1. geikielite (MgO3Ti): DFT-PBE (remark: doubtful) harmonic average of the effective mass of holes over crystal directions 2.181 mₑ
2. rhombohedral In2O3, +2% biaxial strain in the (0001) plane: DFT-PBE average volume per atom 13.5 Å³ per atom [experiment: unstrained In2O3 (R-3c): volume 12.61 Å³/atom (diffraction)]